{"compound": "tuite (Ca3(PO4)2)", "measured": "volume = 11.42 Å³/atom (diffraction)", "method": "r2SCAN meta-GGA", "volume [Å³ per atom]": 11.4}
{"compound": "TiRe3N2", "space_group": "P63/mmc", "method": "r2SCAN meta-GGA", "volume [Å³ per atom]": 11.3}